| Formula | Space group | System | Functional | Volume [Å³/atom] | experiment |
|---|---|---|---|---|---|
| tetragonal CrO | #131 | -2.4% biaxial strain in the (001) plane | DFT-LDA | 10 | - |
| Ti8In | I4/mmm | - | r2SCAN meta-GGA | 18 | - |
| Al2Se3 | Pna21 | at 6 GPa | PET-MAD-S 1.6 (machine-learned potential) | 20 | Al2Se3 (Cc) at ambient pressure: volume 24.63 Å³/atom (diffraction) |
| HfNb3In2 | P1 | -3% biaxial strain in the (001) plane | GGA-PBEsol | 19 | - |